Formula, Space group, Case, Theory, Remark, Result, experiment
Ta2W2Mo, Fmm2, "(0 1 0) slab, 4.6 Å film", PBE, doubtful: it includes the strain energy of another functional's geometry, γ_surf 2.8 J/m², -
ZrHfO4, I-4m2, -, MACE-MPA-0 (machine-learned potential), -, ΔHf -3.6 eV per atom, -
Co2Ni, P-3m1, -, PBEsol, -, ΔHf 0.0 eV per atom, -
Cs2PdI6, I4/mmm, "(1 0 0) slab, 4.4 Å film", HSE06@PBE, -, ionization potential (IP) 6.4 eV, -
TlGaSe2, I4/mcm, "(100) surface, 15.6 Å film", MACE-MPA-0 (machine-learned potential), -, γ_surf 0.1 J/m², -
akimotoite (magnesium metasilicate), -, "(11-20) slab, 9.4 Å film", PBE+D3(BJ), -, ionization potential (IP) 6.7 eV, -
monoclinic hafnia, P21/c, -, PBE, -, a-axis length 5.144 Å; lattice constant b 5.195 Å; unit cell dimension c 5.336 Å, "a = 5.116, b = 5.172, c = 5.295 Å (on the paper's own axes)"
lautite (CuAsS), Pnma, "Cu(S)^{×}, 24-atom cell", PBEsol, -, average DOS within approximately ±0.4 eV of the Fermi level 0.183 states/eV per atom, -
Al3PAs2, I-4m2, "(1 0 0) slab, 10.0 Å film", r2SCAN+D3(BJ), -, EA 4.5 eV, -
Cd2PI, R3m, "(11-20) slab, 4.3 Å film", LDA, doubtful: it includes the strain energy of another functional's geometry, γ_surf 0.4 J/m², -
Co2Cu, P-3m1, "(11-20) surface, 3.7 Å film", PBEsol, -, E_vac − EF 4.5 eV, -
InAl2P3, P3m1, "V(P)^{×} (next to 1 Al and 3 In), under -2.4% of biaxial strain in the (0001) plane ({111} on the underlying cubic axes), 24-atom cell, from the pure elements", PBEsol, -, E_f 1.8 eV, -
Al3As2Sb, Imm2, "(0 1 0) slab, 12.5 Å film", PET-OMAD-S (machine-learned potential), -, γ_surf 0.8 J/m², -
Ti2W2Cu, Cm, "V(Cu)^{×}, 25-atom cell", PBEsol, -, average outward relaxation of the first-neighbor shell around the defect -0.016 Å; largest displacement magnitude among host-lattice atoms 0.090 Å, -
H4MnO2Br2, C2/m, -, PBE, -, average bond length from Br to its 2 closest atoms 2.381 Å, -
brucite-type H2FeO2, -, "2D slab, 2 layers", HSE03, doubtful, total magnetic moment per atom 0.8 μ_B/atom, -
LiSbSe2, Cm, "(010) surface, 11.4 Å film", r²SCAN, doubtful: it includes the strain energy of another functional's geometry, γ_surf 0.1 J/m², -
MgSiN2 (magnesium silicon nitride), -, "thin film exposing the (110) face, about 10 Å thick (on the ordered crystal's own axes), with Be for the outermost Mg", PBEsol, -, average distance from each atom to its closest neighbor 1.764 Å; height difference Δz between the highest and lowest atoms 8.170 Å; nearest-neighbour distance from a substitution site to the rest of the slab 1.644 Å, -
ordered W0.25Mo0.75S1.75Se0.25, P3m1, "V(S)^{×} (site 2 of 7), 48-atom cell, from the pure elements", SevenNet-0+D3(BJ) (machine-learned potential), -, E_f 3.6 eV, -
β-iron(II) telluride, -, -, r²SCAN, -, average DOS within approximately ±0.4 eV of the Fermi level 0.641 states/eV per atom; spin polarization near the Fermi level 1.18 %; largest single-site spin moment (m_max) 2.715 Bohr magnetons, "ordered moment 2.3 μB (for Fe, approximate)"
ZrCuSi2, P4/nmm, "(1 0 0) slab, 3.7 Å film", PBEsol, -, average distance from each atom to its closest neighbor 2.361 Å; height difference between the highest and lowest nuclei in the film 2.800 Å; closest atom–atom distance 2.217 Å, -
ScRu, -, "thin film exposing the (110) face, about 9 Å thick, with Al for the outermost Sc", LDA+SOC, -, calculated energy band gap 0.0 eV, -
CdGeN2 (cadmium germanium nitride), R3m, -, SevenNet-l3i5 (machine-learned potential), -, B0 127 GPa, -
wurtzite boron phosphide, -, "(10-10) slab, 16.6 Å film", LDA, -, ionization potential (IP) 5.1 eV, -
CoCrS2Br2, Pmm2, -, rVV10, doubtful, average DOS within approximately ±0.2 eV of the Fermi level 0.192 states/eV per atom; spin polarization near the Fermi level 47.81 %, -
Hf3S4Se2, C2/m, "sheet, 1 layer", rev-vdW-DF2, -, ionization potential (IP) 6.1 eV, -
ordered Mg0.5Cd0.5AlGaO4, Imm2, -, AM05, doubtful: it includes the strain energy of another functional's geometry, excess enthalpy over a mechanical mixture of F-43m MgCdGa4O8 and F-43m MgCdAl4O8 4.706 meV per atom, -
Ba3Ac, P63/mmc, "Y(Ba), 1 in 18", r²SCAN, -, average DOS within approximately ±0.4 eV of the Fermi level 1.683 states/eV per atom, -
D022 VNi3, -, "(1 0 0) slab, 5.3 Å film", PBE, -, calculated energy band gap 0.0 eV, -
WAs2 (tungsten diarsenide), C2/m, "V(W)^{×}, 36-atom cell", PBEsol, -, average DOS within approximately ±0.4 eV of the Fermi level 0.404 states/eV per atom, -
ordered Sb2S1.5Se1.5, Pmc21, "2D slab, 1 layer", PBE0@PBE, doubtful, ionization potential (IP) 6.0 eV, -
Y4Sc2AlInN8, Pm, -, PBE, -, mh* (harmonic average over directions) 0.667 m₀; excess enthalpy over a mechanical mixture of R3m Y2ScAlN4 and R3m Y2ScInN4 11.28 meV per atom, -